DFT results

Within DFT (r2SCAN), tetragonal zirconium trialuminide is found to have a formation energy of -0.53 eV per atom. In the lab, ZrAl3 (I4/mmm) shows a formation enthalpy of -206 kJ/mol (at 298 K, by solution calorimetry).
Within r2SCANh, AuBaO₂ in No. 12 is found to have a formation energy of -1.61 eV per atom.